Calculated properties

formula  symmetry  system  functional  calculated E$_{g}$^dir [eV]  experiment
ZrSe2  R-3m  +0.75% biaxial strain in the (0001) plane  BEEF-vdW  1.142  unstrained ZrSe2 (P-3m1): smallest direct gap 1.61 eV
Mg1 Pb2 S1 Se2  Cmc2$_{1}$  -  GGA-PBEsol  1.005  -
As1 Ga4 N1 P2  Pmm2  with the lattice vectors of Ga$_{4}$NP$_{2}$Sb  HSE06  0.742  -
Cu3 K1 Se2  P-3m1  -  GW (G0W0 from r²SCAN)  1.879  -
Ge1 O4 Ti1  Cmmm  with the lattice vectors of GeSiO$_{4}$  HSEsol  3.139  -
Ca1 Hf2 O6 Pb1  Imm2  -  BLYP  3.631  -
orthorhombic perovskite yttrium indium oxide  -  -1.6% (010) biaxial strain  HSE06  4.357  -
2H delafossite copper aluminum oxide  -  +1.6% (10-10) biaxial strain  LDA  2.479  -
Cd2 Hg1 Mg3 Se6  P3m1  -  r²SCAN  1.052  -
C1 F2 La2  P-3m1  -  HSE06  1.598  -
Be2 Cd3 S1 Te4  R3m  -  DSH  1.625  -
Pb3Bi2S6  R-3m  on the lattice of Pb3Bi2Se6  DD-r²SCANH+SOC  0.825  -